First-principles data

Cu$_{2}$Cd$_{0.667}$Zn$_{0.333}$GeSe$_{4}$ (I$\bar{4}$2m), configurationally random alloy by r2SCAN meta-GGA -> volume per atom 22.6 Å3/atom
rhombohedral Sc$_{2}$GeS (R$\bar{3}$m) by r2SCAN meta-GGA -> volume per atom 19.5 Å3/atom
Ag3Sn0.75Sb0.25 (Pmmn), random alloy by r2SCAN meta-GGA -> volume per atom 19.0 Å3/atom
cubic PtSbS (P2$_{1}$3) by r2SCAN meta-GGA -> volume per atom 20.3 Å3/atom
Si$_{1.889}$Te$_{1.111}$N$_{4}$ (P6$_{3}$/m), configurationally random alloy by r2SCAN meta-GGA (remark: The cell didn't keep the structure that is given, since its atoms moved up to 1.8 Å from their sites, so its values are those of a distorted form) -> volume per atom 12.7 Å3/atom
Cu$_{2}$CdSiSe$_{3.583}$S$_{0.417}$ (Pmn2$_{1}$), configurationally random alloy by r2SCAN meta-GGA -> volume per atom 22.0 Å3/atom
Ta$_{0.75}$W$_{0.25}$Se$_{2}$ (P6$_{3}$/mmc), configurationally random alloy by r2SCAN+rVV10 -> volume per atom 21.9 Å3/atom
tetragonal Ru$_{2}$LaGe$_{2}$ (I4/mmm) by r2SCAN meta-GGA -> volume per atom 18.8 Å3/atom
YNiSb$_{0.257}$Bi$_{0.743}$ (F$\bar{4}$3m), configurationally random alloy by r2SCAN meta-GGA -> volume per atom 22.0 Å3/atom
tetragonal Mo$_{3}$Ta$_{3}$N$_{4}$ (P4mm) by r2SCAN meta-GGA -> volume per atom 11.6 Å3/atom
monoclinic VZrS$_{4}$ (C2/m) by r2SCAN+rVV10 -> volume per atom 20.3 Å3/atom
tetragonal strontium copper borate (I$\bar{4}$2m) by r2SCAN meta-GGA -> volume per atom 12.3 Å3/atom [experiment: volume = 12.21 Å³/atom (100 K, diffraction)]
Ti$_{5}$Ge$_{2.25}$Si$_{0.75}$ (P6$_{3}$/mcm), configurationally random alloy by r2SCAN meta-GGA -> volume per atom 15.8 Å3/atom
kappa-AlCo$_{3}$C by r2SCAN meta-GGA -> volume per atom 10.3 Å3/atom
W$_{2.5}$V$_{2.5}$Si$_{3}$ (I4/mcm), configurationally random alloy by r2SCAN meta-GGA -> volume per atom 13.6 Å3/atom
FeGaO$_{3}$ (R$\bar{3}$c), configurationally random alloy by r2SCAN+U -> volume per atom 9.9 Å3/atom
Ba1.5Sr0.5CuO3 (Immm), random alloy by r2SCAN meta-GGA -> volume per atom 16.4 Å3/atom
orthorhombic BiSnSr (Cmcm) by r2SCAN+rVV10 -> volume per atom 34.2 Å3/atom
In$_{0.378}$Ga$_{0.622}$As (F$\bar{4}$3m), configurationally random alloy by r2SCAN+rVV10 -> volume per atom 24.5 Å3/atom
Sc$_{1.3}$In$_{0.7}$Si$_{2}$O$_{7}$ (C2/m), configurationally random alloy by r2SCAN meta-GGA -> volume per atom 11.7 Å3/atom
orthorhombic dicalcium ruthenate (Pbca) by r2SCAN meta-GGA -> volume per atom 12.7 Å3/atom [experiment: volume = 12.69 Å³/atom (diffraction)]
rhombohedral SnGe$_{6}$Se$_{8}$ (R$\bar{3}$) by r2SCAN+rVV10 -> volume per atom 25.9 Å3/atom
MgSiP$_{1.5}$As$_{0.5}$ (I$\bar{4}$2d), configurationally random alloy by r2SCAN meta-GGA -> volume per atom 21.4 Å3/atom
monoclinic NbCuTe$_{2}$ (P2$_{1}$/m) by r2SCAN meta-GGA -> volume per atom 22.7 Å3/atom